How well do first-principles methods describe NiP (Pbca)?

Volume: lab: 12.72 Å³/atom (diffraction) | calculated: PBE 12.77 Å³/atom; MACE-MPA-0 (machine-learned potential) 12.74 Å³/atom; PBEsol 12.25 Å³/atom; r²SCAN+rVV10 12.39 Å³/atom; r2SCAN 12.5 Å³/atom; PET-OMat-S (machine-learned potential) 12.75 Å³/atom